LDA predicts that ZrSn$_{3}$Se$_{8}$ (P$\bar{3}$m1) (-0.75% isotropic strain within the (0001) plane) has an E(ε) − E(0) of 1.144 meV atom⁻¹ and a half-trace of the in-plane stress tensor (compression negative) of -1.011 GPa.
PET-MAD-S 1.6 (machine-learned potential) predicts that a sheet of Sb2Se3 (+2% biaxial strain in its plane) has an E(ε) − E(0) of 2.971 meV atom⁻¹ and an average in-plane stress (tensile positive) of 0.585 N/m.
GGA-PBE predicts that ZrW$_{4}$C$_{5}$ (P$\bar{6}$m2) (remark: doubtful: it includes the strain energy of another functional's geometry) has a formation enthalpy of -0.17 eV per atom.
rev-vdW-DF2 gives NbMoS4 (P-6m2) a volumetric mass density of 4.739 g cm⁻³, an average nearest-neighbour interatomic distance of 2.443 Å, a cell parameter a of 3.244 Å, a c lattice constant of 12.19 Å and an average distance from the Mo site to its 6 nearest neighbors of 2.426 Å.
r²SCAN predicts that ZrGeTe (P4/nmm) has a frequency of the lowest Γ-point optical mode (negative values denote imaginary frequencies) of 67.99 cm-1.
PET-MAD-S 1.6 (machine-learned potential) predicts that a sheet of WO2 has a frequency of the lowest Γ-point optical mode (negative values denote imaginary frequencies) of 459.7 cm-1.
HSEsol predicts that La$_{2}$ScInO$_{6}$ (P2$_{1}$/c) (-1.2% isotropic strain within the (001) plane) has a calculated band-gap energy of 5.98 eV.
GGA-PBEsol predicts that eskolaite (Cr$_{2}$O$_{3}$) (-2% isotropic strain within the (10$\bar{1}$0) plane) (remark: doubtful) has a reciprocal of the direction-averaged inverse hole effective mass of 4.592 m_0.
GGA-PBE gives WS$_{3}$ (P4/nmm) (remark: without LO-TO splitting) a highest phonon wavenumber at q = 0 (without LO–TO splitting) of 525 cm-1.
HSE06@PBE gives ordered Sn$_{0.125}$Si$_{0.875}$C (Pm) (+0.75% isotropic strain within the (001) plane) a calculated band-gap energy of 2.51 eV.
GGA-PBEsol gives YSc$_{2}$In$_{3}$N$_{6}$ (I4mm) (remark: doubtful) a reciprocal of the direction-averaged inverse hole effective mass of 0.680 m_0.
GGA-PBEsol gives CoNi$_{4}$Si$_{10}$ (Immm) (remark: doubtful: the average over energy may be far from the value at the Fermi level itself, and can even change the other way) a DOS near E$_{F}$ (about ±0.4 eV) of 0.220 states/eV per atom.
r²SCAN predicts that ordered Sn$_{0.5}$GeSi$_{1.5}$N$_{4}$ (Pm) (+1.2% isotropic strain within the (010) plane) has a frequency of the lowest Γ-point optical mode (negative values denote imaginary frequencies) of 93.50 cm-1, an average electronic part of the relative permittivity of 4.619 and a n$_{avg}$ (long-wavelength limit, mean over directions) of 2.149.
revPBE predicts that MgSn$_{3}$O$_{4}$ (Cm) (under 5 GPa) has a cell volume per atom of 16.6 Å³/atom.
GLLB-SC gives CaAl$_{2}$ZrO$_{6}$ (R32) (under 4.5 GPa) a reciprocal of the direction-averaged inverse hole effective mass of 1.094 m_0.
HSE06 predicts that ordered HgS$_{0.5}$Se$_{0.5}$ (P$\bar{4}$m2) (with the lattice vectors of Cd$_{2}$SSe) has a calculated minimum direct energy gap of 0.162 eV.
GGA-PBEsol gives tetragonal CaTiO$_{3}$ (I4/mcm) an average electronic part of the relative permittivity of 6.360, a n$_{avg}$ (long-wavelength limit, mean over directions) of 2.522 and an extraordinary minus ordinary refractive index of 0.012. As measured, CaTiO3 (Pnma) has an electronic permittivity of 6 (300 K). As measured, CaTiO3 (perovskite, Pnma) has a refractive index of 2.34 (at 589 nm) and a size of the birefringence of 0.017 (at 589 nm).
r²SCAN gives AuGaSTe (Fmmm) a cell volume per atom of 22.6 Å³/atom.
GGA-PBEsol gives ordered Sn$_{0.375}$Si$_{0.125}$Ge$_{0.5}$ (Amm2) (uniaxial [001] strain of +1.6%, laterally clamped) a DOS near E$_{F}$ (about ±0.2 eV) of 0.098 states/eV per atom.
GGA-PBEsol gives Na$_{6}$GeWO$_{8}$ (P2) a formation enthalpy of -1.89 eV per atom.
GGA-PBE gives ordered K$_{0.5}$Li$_{0.5}$TaO$_{3}$ (Pmm2) a distance from Ta to its farthest first-shell neighbor of 2.164 Å.
LDA gives AgPd$_{3}$Zn$_{4}$ (R$\bar{3}$m) (under 6 GPa) a DOS near E$_{F}$ (about ±0.2 eV) of 0.364 states/eV per atom.
GGA-PBE gives SnCSi$_{6}$ (R3m) (+0.5% isotropic strain within the (0001) plane) a cell volume per atom of 19.2 Å³/atom.
r²SCAN predicts that Nd$_{2}$CuO$_{4}$ (I4/mmm) has a DOS near E$_{F}$ (about ±0.2 eV) of 1.246 states/eV per atom, a DOS spin polarization near E$_{F}$ of 93.50 % and a maximum atom-resolved spin moment of 2.824 μ_B. Experimentally, Nd2CuO4 (I4/mmm) has an ordered moment of 1.3 μB (for Nd, 0.4 K, neutron diffraction).